DFT results

When rhombohedral Ti$_2$Si$_3$C$_5$ in R3m is calculated with MACE-MPA-0 (machine-learned potential), the bulk modulus is 186 GPa.
We ran SevenNet-l3i5 (machine-learned potential) on monoclinic Ga$_5$AlN$_6$ in Cm and found that its bulk modulus is 176 GPa.
Experimentally, Pt (Fm-3m) has a bulk modulus of 282.7 GPa (fcc, 298 K, derived from single-crystal elastic constants). We ran WC on fcc platinum and found that its bulk modulus is 277 GPa.
We ran PBE on orthorhombic Pb$_3$SnS$_2$Se$_2$ in Pmmm and found that its bulk modulus is 50 GPa.
We ran r2SCAN on cubic BaTaO$_3$ in Pm$\bar{3}$m and found that its bulk modulus is 196 GPa.
We ran PBE+D3(BJ) on trigonal In$_2$Ga$_2$SSe$_3$ in P3m1 and found that its bulk modulus is 29 GPa.
We ran MACE-MPA-0 (machine-learned potential) on tetragonal HfSi$_3$C$_4$ in P$\bar{4}$m2 (remark: doubtful: the cell is unstable against strain in DFT) and found that its bulk modulus is 176 GPa.
When tetragonal Al$_2$BiAs in P$\bar{4}$m2 is calculated with PBE, the bulk modulus is 50 GPa.
As measured, GaAs (F-43m) has a bulk modulus of 75.4 GPa (single crystal, 298 K, from single-crystal elastic constants). We ran GFN1-xTB (tight binding) on zinc blende gallium(III) arsenide and found that its bulk modulus is 56 GPa.
We ran PET-OMat-S (machine-learned potential) on orthorhombic ZrTiSi$_2$ in Pmmm and found that its bulk modulus is 115 GPa.
We ran PET-OMat-S (machine-learned potential) on monoclinic In$_2$Ga$_2$SbAs$_3$ in Pm and found that its bulk modulus is 49 GPa.
When rhombohedral CrMoC$_2$ in R$\bar{3}$m is calculated with PET-OMat-S (machine-learned potential), the bulk modulus is 252 GPa.
Measurements on BP (zinc blende, F-43m) find a bulk modulus of 174 GPa (powder, 300 K, XRD in diamond anvil cell). We ran r2SCAN+rVV10 on rhombohedral boron phosphide (BP) in R3m and found that its bulk modulus is 70 GPa.
When rhombohedral Ti$_2$NbRu$_4$Al in R$\bar{3}$m is calculated with PET-OMat-S (machine-learned potential), the bulk modulus is 211 GPa.
When tetragonal lithium indium telluride (LiInTe$_2$) in I$\bar{4}$2d (on the lattice of LiGaTe2) is calculated with PBEsol, the bulk modulus is 40 GPa.
Experiment gives Li2S (Fm-3m) a bulk modulus of 41 GPa. When hexagonal lithium sulphide (Li$_2$S) in P6$_3$/mmc is calculated with PBE, the bulk modulus is 40 GPa.
When Co3Ni5Ge2Si2 in P3m1 is calculated with PET-OMat-S (machine-learned potential), the bulk modulus is 197 GPa.
When tetragonal MoCo$_2$Al in P4/mmm is calculated with EAM (force field) (remark: doubtful: it relaxed to a cell whose proportions differ from the given one's by over 8%), the bulk modulus is 108 GPa.
When hexagonal TaCrN$_2$ in P$\bar{6}$ is calculated with SevenNet-0 (machine-learned potential), the bulk modulus is 168 GPa.
We ran LDA on Ga4TeSeS2 in Pm and found that its bulk modulus is 27 GPa.
We ran PBE on zinc blende tin carbide and found that its bulk modulus is 115 GPa.
We ran PBEsol+U on Cu2InGaO4 in P-3m1 and found that its bulk modulus is 140 GPa.
When monoclinic Ca$_2$SiN$_2$Cl$_2$ in C2/m (at 2 GPa) is calculated with PBE, the bulk modulus is 53 GPa.
When TlTcO4 in I41/a is calculated with SevenNet-0 (machine-learned potential), the bulk modulus is 21 GPa.